Computed values

SrMgIn2 in Fm-3m by GGA-PBEsol -> V/N 26.7 Å^3/atom
orthorhombic Cd2Mg3S3Se2 in Imm2, No. 44 by GGA-PBEsol -> V/N 24.7 Å^3/atom
L12 TiPd3 in Pm-3m, -1% biaxial strain in the (001) plane by r²SCAN -> V/N 14.6 Å^3/atom; vs experimental value: unstrained TiPd3 (Pm-3m): volume 13.94 Å³/atom (diffraction)
tetragonal PdPtSn4 in P4/mmm, No. 123 by WC -> V/N 22.5 Å^3/atom
tetragonal CsCdP in P4/nmm, No. 129 by PET-OMat-S+D3(BJ) (machine-learned potential) -> V/N 29.0 Å^3/atom
trigonal sodium hexafluorobismuthate in P312, No. 149 by r²SCAN -> V/N 15.4 Å^3/atom; vs experimental value: NaBiF6 (R-3): volume 16.36 Å³/atom (diffraction)
tetragonal zinc(II) sulfide in P42/mnm, No. 136 by PET-OMat-S (machine-learned potential) -> V/N 21.2 Å^3/atom; vs experimental value: ZnS (8-layer polytype, P63mc): volume 19.71 Å³/atom (diffraction)
cubic Sc2IrAg in Fm-3m, No. 225 by GGA-PBEsol -> V/N 17.5 Å^3/atom
SiGe in C2/m by GFN1-xTB (tight binding) -> V/N 23.1 Å^3/atom
cubic Na3TeO4Cl in P-43m, No. 215 by r²SCAN -> V/N 17.7 Å^3/atom
TaGe2 in P6222 by rev-vdW-DF2 -> V/N 16.6 Å^3/atom; vs experimental value: volume 15.79 Å³/atom (diffraction)
monoclinic InBiO4 in P2/c, No. 13, (001) in-plane biaxial strain of -1.5% by r²SCAN -> V/N 12.8 Å^3/atom
monoclinic SrP in C2/m, No. 12 by r²SCAN -> V/N 26.6 Å^3/atom; vs experimental value: SrP (P-62m): volume 28.14 Å³/atom (diffraction)
AsNO in P32 by GGA-PBEsol -> V/N 13.2 Å^3/atom
RuPtCuAl3 in Amm2 by HISS+SOC -> V/N 13.7 Å^3/atom
Fr2NaGaCl6 in Fm-3m by GGA-PBEsol -> V/N 27.8 Å^3/atom